1. Ga<sub>2</sub>InAs<sub>2</sub>Sb (P3m1): DFT (r2SCAN) (remark: doubtful: two programs disagree under PBEsol) Poisson's ratio (Hill) 0.257, Vickers hardness predicted by an empirical model 5.052 GPa, polycrystalline shear wave velocity 2.479 km s⁻¹, Debye temperature from elastic constants 274.3 K
2. Pd<sub>7</sub>Pb (Fm-3m): DFT-LDA Poisson's ratio (Hill) 0.390, polycrystalline longitudinal sound velocity 4.489 km s⁻¹, polycrystalline shear wave velocity 1.907 km s⁻¹, Debye temperature from elastic constants 260.0 K
3. Ba6ZrO8 (Fm-3m): DFT (PBEsol) Poisson's ratio (Hill) 0.280, polycrystalline longitudinal sound velocity 4.918 km s⁻¹, polycrystalline shear wave velocity 2.719 km s⁻¹, Debye temperature from elastic constants 330.9 K
4. IrAg7 (Fm-3m), on the lattice of IrPd7: DFT (r2SCAN) Poisson's ratio (Hill) 0.391, polycrystalline longitudinal sound velocity 4.906 km s⁻¹, polycrystalline shear wave velocity 2.079 km s⁻¹, Debye temperature from elastic constants 284.7 K
5. Ba<sub>2</sub>HgMoO<sub>6</sub> (Fm-3m): vdW-DF3-opt1 Poisson's ratio (Hill) 0.376, polycrystalline longitudinal sound velocity 4.843 km s⁻¹, polycrystalline shear wave velocity 2.158 km s⁻¹, Debye temperature from elastic constants 294.0 K
6. NiV<sub>2</sub>S<sub>4</sub> (C2/m): DFT (r2SCAN) Poisson's ratio (Hill) 0.253, polycrystalline longitudinal sound velocity 6.381 km s⁻¹, polycrystalline shear wave velocity 3.668 km s⁻¹, Debye temperature from elastic constants 494.8 K
7. KBa<sub>2</sub>O<sub>6</sub>I (Fm-3m): WC Poisson's ratio (Hill) 0.318, polycrystalline longitudinal sound velocity 4.764 km s⁻¹, polycrystalline shear wave velocity 2.464 km s⁻¹, Debye temperature from elastic constants 324.7 K
8. CaMnF<sub>6</sub> (R-3): DFT (r2SCAN) (remark: doubtful: two programs disagree under PBEsol) Poisson's ratio (Hill) 0.149
9. CaFeSb<sub>2</sub>O<sub>6</sub> (R3): DFT (PBEsol) (remark: doubtful) Poisson's ratio (Hill) 0.323, polycrystalline longitudinal sound velocity 4.631 km s⁻¹
10. cubic perovskite BaMoO<sub>3</sub> (Pm-3m): DFT (PBEsol) Poisson's ratio (Hill) 0.277, polycrystalline longitudinal sound velocity 6.781 km s⁻¹, polycrystalline shear wave velocity 3.767 km s⁻¹, Debye temperature from elastic constants 531.8 K
11. Au<sub>3</sub>Bi<sub>3</sub>Te<sub>5</sub>Se (Cm): PET-OMAD-S (machine-learned potential) Poisson's ratio (Hill) 0.366, polycrystalline longitudinal sound velocity 2.284 km s⁻¹, polycrystalline shear wave velocity 1.050 km s⁻¹, Debye temperature from elastic constants 114.5 K
12. rock-salt InN (Fm-3m): DFT (r2SCAN) Poisson's ratio (Hill) 0.254, polycrystalline longitudinal sound velocity 6.266 km s⁻¹, polycrystalline shear wave velocity 3.599 km s⁻¹, Debye temperature from elastic constants 510.5 K; vs measured: InN (P63mc): Debye temperature 660 K (calorimetric, fit over narrow temperature range, heat capacity Debye fit)
13. NbRh4Al (F-43m), on the lattice of NbCo4Al: hybrid DFT (HSE06) Poisson's ratio (Hill) 0.367, polycrystalline longitudinal sound velocity 8.533 km s⁻¹, polycrystalline shear wave velocity 3.915 km s⁻¹, Debye temperature from elastic constants 578.5 K
14. RaO (Fm-3m): DFT (PBEsol) Poisson's ratio (Hill) 0.298, polycrystalline longitudinal sound velocity 3.588 km s⁻¹, polycrystalline shear wave velocity 1.925 km s⁻¹, Debye temperature from elastic constants 225.6 K
15. TaMoW<sub>2</sub> (Fm-3m): DFT (PBEsol) Poisson's ratio (Hill) 0.308, polycrystalline longitudinal sound velocity 5.201 km s⁻¹, polycrystalline shear wave velocity 2.737 km s⁻¹, Debye temperature from elastic constants 361.9 K
16. NaSrCoH<sub>6</sub> (F-43m): DFT (PBEsol) Poisson's ratio (Hill) 0.241, polycrystalline longitudinal sound velocity 4.958 km s⁻¹, polycrystalline shear wave velocity 2.897 km s⁻¹, Debye temperature from elastic constants 439.4 K
17. ZrMnPt2 (P4/mmm): DFT (PBEsol) Poisson's ratio (Hill) 0.295, polycrystalline longitudinal sound velocity 4.872 km s⁻¹, polycrystalline shear wave velocity 2.627 km s⁻¹, Debye temperature from elastic constants 350.3 K
18. NbN (Fm-3m), on the lattice of HfN: DFT (PBEsol) Poisson's ratio (Hill) 0.303, polycrystalline longitudinal sound velocity 6.956 km s⁻¹, polycrystalline shear wave velocity 3.697 km s⁻¹, Debye temperature from elastic constants 547.8 K; vs measured: unstrained NbN (Fm-3m): Poisson's ratio 0.26 (sound velocity), Debye temperature 363 K (calorimetric, heat capacity); unstrained NbN (hexagonal epsilon-NbN, P63/mmc): longitudinal speed of sound 8.77 km/s (ceramic, 300 K, ultrasonic interferometry), transverse speed of sound 4.91 km/s (ceramic, 300 K, ultrasonic interferometry)
19. La<sub>2</sub>AgHg (Fm-3m): DFT (PBEsol) Poisson's ratio (Hill) 0.394, polycrystalline longitudinal sound velocity 2.917 km s⁻¹, polycrystalline shear wave velocity 1.218 km s⁻¹, Debye temperature from elastic constants 136.1 K
20. cubic ZrO<sub>2</sub>: rVV10+U Poisson's ratio (Hill) 0.310, polycrystalline longitudinal sound velocity 7.863 km s⁻¹, polycrystalline shear wave velocity 4.128 km s⁻¹, Debye temperature from elastic constants 612.0 K; vs measured: Poisson's ratio 0.31 (cubic, 298 K); ZrO2 (phase not stated): longitudinal speed of sound 7020 m/s (ceramic, sample density 5.70 g/cm3), transverse speed of sound 3660 m/s, or 3.66 km/s (ceramic, sample density 5.70 g/cm3)
21. NaCaP (F-43m): PBEsol+D3 Poisson's ratio (Hill) 0.254, polycrystalline longitudinal sound velocity 5.793 km s⁻¹, polycrystalline shear wave velocity 3.329 km s⁻¹, Debye temperature from elastic constants 376.8 K
22. Rb<sub>2</sub>NaFeBr<sub>6</sub> (Fm-3m), using the Cs<sub>2</sub>NaFeBr<sub>6</sub> cell parameters: DFT (PBEsol) Poisson's ratio (Hill) 0.307, polycrystalline longitudinal sound velocity 2.644 km s⁻¹, polycrystalline shear wave velocity 1.395 km s⁻¹, Debye temperature from elastic constants 146.8 K
23. TiPtPb (F-43m), using the HfPtPb cell parameters: vdW-DF3-opt2 Poisson's ratio (Hill) 0.321, polycrystalline longitudinal sound velocity 3.548 km s⁻¹, polycrystalline shear wave velocity 1.823 km s⁻¹, Debye temperature from elastic constants 216.5 K
24. Ba<sub>4</sub>Co (Pm-3m): HISS Poisson's ratio (Hill) 0.227, polycrystalline longitudinal sound velocity 2.475 km s⁻¹, polycrystalline shear wave velocity 1.471 km s⁻¹, Debye temperature from elastic constants 133.2 K